O₄SiSn [No. 5], +1.5% biaxial strain parallel to (100) / vdW-DF-cx / calculated E_gap: 2.37 eV
Al₂As₃Ga₂Sb [No. 42], under an applied pressure of 3 GPa / HSE06@PBE / calculated E_gap: 1.38 eV
AsIn₂P [No. 115] / PW91 (remark: doubtful: the gap is so narrow that the bands may be crossed or inverted) / calculated E_gap: 0.08 eV
In₂Mg₂O₅ [No. 194] / DFT-PBEsol / calculated E_gap: 1.34 eV
GeOsV₆ [No. 200] / AM05 / calculated E_gap: 0.00 eV
Ni₂PdPtSi₄ [No. 6], +1% biaxial strain parallel to (001) / DFT-PBE / calculated E_gap: 0.00 eV
NiO2, sheet / WC / calculated E_gap: 1.23 eV
CsLiNbO₆Ta [No. 160] / DFT-PBE / calculated E_gap: 2.73 eV
GeTi [No. 216] / rSCAN / calculated E_gap: 0.42 eV
HfTi2SiO8 [Pm] / GW (G0W0@PBE) / calculated E_gap: 3.52 eV
BaFe₂O₆Ti [No. 146], +2% [0001] uniaxial strain / DFT-PBEsol / calculated E_gap: 0.63 eV
SnSSe, sheet, +2% biaxial strain in its plane / SCAN / calculated E_gap: 1.40 eV
GeN₄Sn₂ [No. 6] / HSE06@PBE / calculated E_gap: 1.60 eV
KNbO3 [P4mm] / GW (G0W0@LDA) / calculated E_gap: 2.89 eV
2H-Te₂W [No. 194] / DFT (LDA) / calculated E_gap: 0.75 eV [experiment: Te2W (1T' monolayer, Pmn21): band gap = 0.06 eV (monolayer, film, doped, ARPES)]
sinoite (N₂OSi₂), -3% (010) biaxial strain, out-of-plane dimension fixed / PBEsol+D3 / calculated E_gap: 5.70 eV